Simulation summary

ordered W$_{0.125}$Mo$_{0.875}$N in Cm, no. 8, 6 GPa | MACE-MPA-0 (machine-learned potential) (remark: doubtful) | volume 9.8 Å³ per atom
Cu$_{4}$NF in P$\bar{4}$3m, no. 215 | SevenNet-l3i5 (machine-learned potential) | softest optical mode frequency at q = 0 (negative if unstable) -94.26 cm-1
CdCl2-type NiCl$_{2}$ | LDA | volume 18.0 Å³ per atom; vs experimental value: volume 20.31 Å³/atom (diffraction)
HfZr$_{2}$N$_{3}$ in P2/m, no. 10 | SevenNet-0 (machine-learned potential) | softest optical mode frequency at q = 0 (negative if unstable) 69.61 cm-1
Mg5HgSTe2Se3 in Cm | PBEsol | lattice constant a 15.83 Å | b 4.315 Å | unit-cell parameter c 10.22 Å | density 4.170 g/cc | nearest-neighbor distance averaged over all atoms 2.583 Å | ∠(a, c) of the conventional cell 105.2 °
ZnSiN$_{2}$ in P3m1, no. 156, +1% uniaxial deformation along [0001] | PBEsol | strain energy E$_{s}$ 1.128 meV atom⁻¹ | tension-positive uniaxial stress 3.598 GPa
CoNi$_{3}$Si$_{8}$ in Pmmm, no. 47, (001) biaxial strain, ε = -2% | r²SCAN | volume 12.4 Å³ per atom
SnGeSTe in R3m, no. 160, +1.12% [1$\bar{1}$00]/[0001] shear strain | SCAN | calculated E$_{gap}$ 0.42 eV
ordered WS$_{1.25}$Te$_{0.75}$ in Cm, no. 8, (100) biaxial strain, ε = -3.6% | PBE+D3(BJ) | strain energy E$_{s}$ 40.16 meV atom⁻¹ | half-trace of the in-plane stress tensor (compression negative) -9.460 GPa
TlCl in Pm-3m | PW91 | electron band mass 0.21 m₀; vs experimental value: electron mass 0.56 m_e (polaron mass, cyclotron resonance)
IrCuAl in C2/m, no. 12, 8 GPa | revPBE | density of states within about 0.2 eV of the Fermi energy 0.501 states/eV per atom
Hf$_{2}$TaNbC$_{4}$ in C2/m, no. 12, (001) biaxial strain, ε = -1% | PET-OMat-S (machine-learned potential) | volume 11.7 Å³ per atom